crystal & symmetry & system & theory & remark & electronic part of the relative permittivity (εel) & experimental value \\
\hline
rutile ZnF2 & P42/mnm & - & r2SCAN0 & - & 2.24 & - \\
CaTe2O5 & P21/c & - & PBE+D3 & - & 3.93 & - \\
rock-salt NaF & Fm-3m, cubic & using the r²SCAN-relaxed structure & r2SCAN with independent particles and HSE06's gap & - & 1.76 & electronic permittivity 1.74 \\
α-Bi2Mo3O12 & - & - & DFT (PBE) & it relaxed far from the starting structure & 5.06 & - \\
rock-salt BaO & - & - & HSEsol & - & 3.73 & electronic permittivity 3.83 \\
β-K2CrO4 & - & structure relaxed with r2SCAN+D4 & r2SCAN meta-GGA & - & 2.72 & - \\
carobbiite (KF) & - & - & DFT (PBE) & - & 1.96 & electronic permittivity 1.85 \\
NaBrO3 & P213 & - & r2SCAN+D3 & - & 2.72 & - \\
rock-salt PbSe & Fm-3m, cubic & - & RPBE & - & 18.0 & electronic permittivity 24 (cubic) \\
sphalerite (ZnS) & - & - & HSE06+D3 & - & 5.15 & electronic permittivity 5.1 (zinc blende) \\
Ba1 Mn1 O3 & P63mc, hexagonal & using the r²SCAN-relaxed structure & HSE06 hybrid DFT & on the structure from r²SCAN & 4.54 & - \\
Be2 O4 Si1 & R-3, rhombohedral & structure relaxed with r2SCAN+D4 & r2SCAN meta-GGA & - & 2.74 & - \\
BaGa2Ge2O8 & P21/c & - & r2SCAN+D3 & - & 2.90 & - \\
ErFeO3 orthoferrite & - & - & revPBE & - & 10.4 & - \\
chalcopyrite ZnSnP2 & - & - & DFT (PBE) & - & 12.5 & electronic permittivity 8.08 (chalcopyrite, 300 K) \\
LiH & Fm-3m & - & B3LYP & - & 3.68 & electronic permittivity 3.6 (NaCl type, infrared reflectivity oscillator fit) \\